First-principles data

GaIn3Se4 [Cm], under uniaxial strain of +2.4% in the [010] direction; HSE06@PBE; computed E_g: 0.62 eV
PtS4Se2Ta2, two-dimensional crystal; DFT (PBEsol); computed E_g: 0.00 eV
cubic silver tantalate, using the KTaO3 cell parameters; HSE06@PBE; computed E_g: 3.35 eV
Ga2Al3Sb5 [Imm2], -0.75% biaxial strain in the (100) plane; DFT (PBEsol); computed E_g: 0.71 eV
GaInN2 [P3m1], under an applied pressure of 8 GPa; GW (G0W0 from PBE); computed E_g: 1.05 eV; vs expt.: In0.5Ga0.5N (alloy, wurtzite, P63mc): band gap = 1.75 eV (film, 295 K, optical absorption)
fluorite hafnium dioxide; GW (G0W0 from PBE); computed E_g: 5.44 eV; vs expt.: HfO2 (monoclinic, P21/c): band gap = 5.7 eV
tantalum(V) oxide [Pmmn], under an applied pressure of 3 GPa; HSE06@PBE; computed E_g: 3.97 eV; vs expt.: Ta2O5 (phase not stated) at ambient pressure: band gap = 4.0 eV (approximate)
lanthanum triiodide [P6_3/m]; HSE06 hybrid DFT; computed E_g: 3.10 eV; vs expt.: LaI3 (Cmcm): band gap = 3.3 eV
Al2BGa2P5 [R3m], under uniaxial strain of -3% in the [11-20] direction; DFT (PBE); computed E_g: 0.66 eV
CaV4O8 [R-3m]; r2SCAN meta-GGA; computed E_g: 0.00 eV
B2NP [P-6m2]; DFT-LDA; computed E_g: 0.00 eV
TaNbN2 [Pmma], -0.5% uniaxial strain along [010]; vdW-DF; computed E_g: 0.00 eV
Pb4S3Se [R-3m], +4.5% [1-100]/[0001] shear strain; PW91; computed E_g: 0.19 eV
Li2S4ScTa [P2/m], under uniaxial strain of -1.5% in the [010] direction; optB88-vdW; computed E_g: 0.00 eV
gallium(II) telluride, two-dimensional crystal; DFT (PBEsol); computed E_g: 1.52 eV
Ca2F6KRb [Fm-3m], under uniaxial strain of +3% in the [001] direction; WC; computed E_g: 6.40 eV
Cd2SSe [Pmn2_1], +1.5% (001) biaxial strain; LDA (VWN); computed E_g: 0.39 eV
ZrCd2 [I4/mmm]; DFT (PBEsol); computed E_g: 0.00 eV
BrCs3I2 [P4/mmm], +1.5% (001) biaxial strain; HSE06 hybrid DFT; computed E_g: 4.97 eV
tetragonal perovskite potassium niobium oxide, under uniaxial strain of -1.5% in the [110] direction; HSE06 hybrid DFT; computed E_g: 2.94 eV
tetragonal silver tetraiodomercurate(II), +2.4% biaxial strain in (001), no Poisson relaxation; HSE06@PBE; computed E_g: 2.18 eV; vs expt.: Ag2HgI4 (I-4): band gap = 2.45 eV (nanostructure, diffuse reflectance)
La2Cl3Br3 [Pm], +3.6% shear strain between [010] and [001]; PBE0; computed E_g: 5.68 eV
As2Ga4PSb [Pmm2]; GW (G0W0 from PBE); computed E_g: 0.99 eV
AsNPbZr [P3m1]; r²SCAN+rVV10; computed E_g: 0.00 eV
SiGe [Cm]; WC; computed E_g: 0.42 eV; vs expt.: Si0.5Ge0.5 (alloy, amorphous): optical gap = 1.45 eV (film, hydrogenated a-Si,Ge:H, about 50 at.% Ge, glow discharge, Tauc plot)
cotunnite-type calcium hydride, -2.4% (010) biaxial strain; WC; computed E_g: 2.74 eV
GeS4Sb2, two-dimensional crystal; MS2; computed E_g: 0.23 eV
Cu3RbS2 [C2/m]; WC; computed E_g: 0.46 eV
zinc(II) oxide [P4_2/mmc]; DFT (PBE); computed E_g: 0.00 eV; vs expt.: ZnO (phase not stated): band gap = 3.4 eV (intrinsic, undoped)
hexagonal cesium magnesium trichloride [P6_3/mmc], +0.5% (0001) biaxial strain; PBE0@PBE; computed E_g: 7.18 eV; vs expt.: unstrained CsMgCl3 (P63/mmc): band gap = 8.5 eV
Cd2SeTe [P-4m2]; HSE06 hybrid DFT; computed E_g: 1.31 eV
Ba2O6TiZr [Fm-3m]; HSE06 hybrid DFT; computed E_g: 3.80 eV; vs expt.: Ba2O6TiZr (alloy, Pm-3m): band gap = 3.3 eV (diffuse reflectance)